DFT results

According to HSE06+D3, Cs (cesium) (space group #225) has an average volume per atom of 109 A^3/atom. Measurements on Cs (Im-3m) find a volume of 110.45 Å³/atom (5 K, diffraction).
According to PBE+D3, Mg7Si4O16H2 (space group #5) has an average volume per atom of 9 A^3/atom. Experimentally, Mg7Si4O16H2 (Pmma) has a volume of 9.28 Å³/atom (diffraction).
At the DFT (PBE) level, W5B21 (space group P63/m) shows an average volume per atom of 9 A^3/atom.
At the r²SCAN-L level, Ruddlesden-Popper Zr2Ba3S7 (space group #136) shows an average volume per atom of 27 A^3/atom. In the lab, it shows a volume of 26.32 Å³/atom (153 K, diffraction).
At the MS2 level, hashemite (barium chromate) shows an average volume per atom of 15 A^3/atom. When it is measured, the volume is 15.38 Å³/atom (diffraction).
At the PBEsol, at 300 K with vibrations, on the crystal relaxed again in that level, SnMn3 (space group #194) shows an average volume per atom of 14 A^3/atom. In experiments on SnMn3 (P63/mmc), the volume is 15.77 Å³/atom (diffraction).
According to B3LYP, antifluorite sodium oxide has an average volume per atom of 14 A^3/atom. In the lab, Na2O (Fm-3m) shows a volume of 14.25 Å³/atom (diffraction).
According to r2SCAN meta-GGA, VCo3 (space group P63/mmc) has an average volume per atom of 11 A^3/atom. In experiments on VCo3 (P6/mmm), the volume is 11.21 Å³/atom (diffraction).
At the rVV10 level, EuB6 (space group Pm-3m) shows an average volume per atom of 10 A^3/atom. When it is measured, the volume is 10.51 Å³/atom (diffraction).
According to optB86b-vdW, spinel zinc thiochromite has an average volume per atom of 18 A^3/atom. When ZnCr2S4 (Fd-3m) is measured, the volume is 17.78 Å³/atom (diffraction).
At the DFT (PBE) level, rutile manganese(II) fluoride shows an average volume per atom of 13 A^3/atom. As measured, MnF2 (P42/mnm) has a volume of 13.10 Å³/atom (diffraction).
According to B3LYP, CrBr3 (space group R-3) (remark: it relaxed far from the starting structure) has an average volume per atom of 48 A^3/atom. When it is measured, the volume is 25.74 Å³/atom (diffraction).
At the AM05 level, cubic calcium titanate shows an average volume per atom of 11 A^3/atom. When CaTiO3 (Pnma) is measured, the volume is 11.17 Å³/atom (diffraction).
At the optB88-vdW level, BaMn2As2 (barium manganese arsenide) (space group #139) shows an average volume per atom of 22 A^3/atom.
According to DFT (PBEsol), A15 IrCr3 has an average volume per atom of 12 A^3/atom. Experimentally, it has a volume of 12.71 Å³/atom (diffraction).
At the r2SCAN meta-GGA level, ZnMn2As2 (space group #164) shows an average volume per atom of 20 A^3/atom. When ZnMn2As2 (P-3m1) is measured, the volume is 19.13 Å³/atom (diffraction).
At the revTPSS level, TaTl3S4 (space group #217) shows an average volume per atom of 28 A^3/atom. Experiment gives it a volume of 28.20 Å³/atom (diffraction).
According to B3LYP, CoPS3 (cobalt phosphorus trisulfide) (space group #12) (remark: it relaxed far from the starting structure) has an average volume per atom of 34 A^3/atom.
According to B3LYP, neodymium aluminate perovskite (space group #167) has an average volume per atom of 11 A^3/atom. When it is measured, the volume is 10.69 Å³/atom (diffraction).
According to DFT (PBE), CdSiP2 (cadmium silicon phosphide) (space group #122) has an average volume per atom of 22 A^3/atom.
At the BEEF-vdW level, GdCd4O10B3 (space group #8) shows an average volume per atom of 13 A^3/atom. In the lab, GdCd4O10B3 (Cm) shows a volume of 12.04 Å³/atom (293 K, diffraction).
At the SCAN level, B6O (space group R-3m) shows an average volume per atom of 7 A^3/atom. In the lab, B6O (R-3m) shows a volume of 7.37 Å³/atom (diffraction).
According to PET-MAD (a learned potential that was trained on r²SCAN), at its own relaxed structure and not DFT's, alpha-bismuth oxide has an average volume per atom of 17 A^3/atom. In experiments on it, the volume is 16.51 Å³/atom (diffraction).
According to LAK, CoCO3 (space group R-3c) has an average volume per atom of 10 A^3/atom. Experimentally, it has a volume of 9.37 Å³/atom (diffraction).